crystal; space group; system; functional; remark; result; experiment
Y3Mg2Cu3; Cmcm; -; r²SCAN; -; "ρ 4.85 g/cm^3; decomposition energy (negative if stable) 45 meV atom⁻¹; E_coh per atom 3.61 eV per atom; density of states at the Fermi energy 0.79 per eV per atom"; -
Zn2SiO4; R-3; Li on Zn's site; the study of a defect (r2SCAN, along one configuration coordinate); -; "Huang-Rhys factor of the defect 15.6; acceptor emission bandwidth at RT 0.742 eV"; -
Mg8Cd8OSe8S7; Cm; -; HSEsol; -; "calculated E_gap with SO coupling 1.91 eV; ρ 4.21 g/cm^3; decomposition energy (negative if stable) 114 meV atom⁻¹"; -
Sr2SnSe4; Ama2; -; an optimally tuned hybrid (PBE-based, with a spin-orbit correction); -; calculated Eg,dir − Eg,fund (OT hybrid functional) 0.00 eV; -
V2GeN; P6_3/mmc; -; PBEsol; -; bulk modulus B0 210 GPa; -
NaCa2Si3O8(OH); P-1; -; r²SCAN; -; cell volume per atom 12.0 Å³ per atom; volume = 12.00 Å³/atom (diffraction)
1T-VSe2 (0001) surface; -; -; r2SCAN+rVV10; -; surface energy 0.20 J/m2; -
FeCo4Al3; Im-3m; (310) surface; r²SCAN; -; surface energy 2.59 J/m2; -
orthorhombic Ba2SiO4; Pnma; -; G₀W₀@r2SCAN (with r2SCAN's spin-orbit coupling added); -; "calculated smallest direct gap from G0W0 with spin-orbit coupling 7.52 eV; smallest vertical gap minus band gap by single-shot GW including spin-orbit effects 0.00 eV"; -
MnCo7; Fm-3m; -; r²SCAN; -; cell volume per atom 11.2 Å³ per atom; -
DyAl3C3; P6_3/mmc; -; r²SCAN; 4f moments left out; magnetic moment per atom 0.00 μB per atom; -
Mg3NiGa3; P-62m; -; r²SCAN; -; magnetic moment per atom 0.00 μB per atom; -
Bi2Ge2Se5; P-3m1; -; HSE06; -; "calculated smallest direct gap 0.95 eV; calculated E_gap with SO coupling 0.54 eV"; -
ordered MgTe0.25Se0.5S0.25 (210) surface; Pmn2_1; -; r²SCAN; -; surface energy 0.48 J/m2; -
V32N3; P2/m; -; r²SCAN; -; "ρ 6.30 g/cm^3; decomposition energy (negative if stable) 6 meV atom⁻¹; E_coh per atom 4.97 eV per atom; density of states at the Fermi energy 1.09 per eV per atom"; V16N1.5 (alloy, tetragonal, P42/mnm): density = 6 g/cm³ (X-ray density, X-ray diffraction)
wurtz-kesterite Cu2ZnGeS4; -; -; r²SCAN; -; formation energy from the elements -0.57 eV per atom; -
Ba3LaO4; C2/m; -; r²SCAN; -; "ρ 6.40 g/cm^3; decomposition energy (negative if stable) 25 meV atom⁻¹; E_coh per atom 5.54 eV per atom; density of states at the Fermi energy 0.23 per eV per atom"; -
CdBe4Te5; I-4m2; -; a search for surface states (r2SCAN); may differ on a face or cut of like energy; "calculated extent of unoccupied surface states into the band gap 0.24 eV; calculated intrusion of filled surface bands into the bulk gap 0.00 eV; calculated part of the energy gap Eg taken up by surface states 0.24 eV"; -
Ba3Ag2S4; C2/m; -; HSE06; -; calculated smallest direct gap 2.69 eV; -
Mn2Co; I4/mmm; -; r²SCAN; -; calculated bandgap 0.00 eV; -
CuNiS2; Cmc2_1; -; r2SCAN+rVV10; -; "elongation of the equilibrium morphology 1.11; flatness of the minimum-surface-energy crystal shape 1.207; weighted surface energy of the Wulff shape 0.78 J/m2; formation energy of a 5 nm nanoparticle -0.271 eV per atom"; -
L21 AgAuZn2 (331) surface; -; -; r²SCAN; -; vacuum work function 4.46 eV; -
La3GeCl3; I4132; -; r2SCAN+rVV10; -; bulk modulus B0 36 GPa; -
LaBiO4; C2/c; -; r²SCAN; -; bulk modulus B0 122 GPa; -